| Crystal | Symmetry | System | observed | Theory | Remark | Atomic volume [Å³/atom] |
|---|---|---|---|---|---|---|
| Cd4 Mg2 Se5 Te1 | Cm, monoclinic | - | - | DFT (PBEsol) | - | 28.5 |
| Pb4 S2 Te3 Zn1 | R3m, rhombohedral | - | - | HSE06 hybrid DFT | - | 37.9 |
| NaRhTe2 (sodium rhodium telluride) | R3m, rhombohedral | - | - | revTPSS | - | 25.5 |
| PtCuAl intermetallic | Ama2, orthorhombic | - | - | PET-MAD-S 1.6 (machine-learned potential) | - | 13.6 |
| ordered Al0.5Ga0.5O | Imm2, orthorhombic | - | - | DFT (PBEsol) | - | 13.1 |
| Mg3CoMn6O16 (magnesium cobalt manganese oxide) | P3m1, trigonal | - | - | r2SCAN meta-GGA | not the ground state | 10.1 |
| BaNiSn3 intermetallic | I4mm, tetragonal | - | - | DFT (PBEsol) | - | 24.8 |
| InAl2S3 | C2/m | - | - | rVV10 | - | 24.1 |
| D022 TaAl3 | I4/mmm, tetragonal | +1% isotropic strain within the (001) plane | unstrained TaAl3 (I4/mmm): volume = 15.75 Å³/atom (293 K, diffraction) | r2SCAN meta-GGA | - | 15.9 |
| YZn3As3 (yttrium zinc arsenide) | P6_3/mmc, hexagonal | - | - | DFT (PBEsol) | - | 20.8 |
| Cd3 Se3 Te2 Zn2 | Cm, monoclinic | - | - | N12 | - | 28.2 |
| Ga2NAs | R3m | at 12 GPa | - | r2SCAN meta-GGA | - | 15.2 |